DFT results

Sc3In5BAl3N12 (P31m) was studied in PBEsol, where its elastic Debye temperature θD equals 492.6 K.

Within HSE06, the (100) surface of GeSc2Te4 (I-4m2) (11.7 Å film) is found to have a calculated minimum direct energy gap of 1.343 eV.

Within HSE06, a (110) film of SiS2 (about 14 Å thick) is found to have an ionization potential (IP) of 7.52 eV.

In experiments on GaP (F-43m), the volume is 20.24 Å³/atom (diffraction). Within r2SCAN, gallium phosphide (C2/m) is found to have a volume of 20.3 Å³/atom.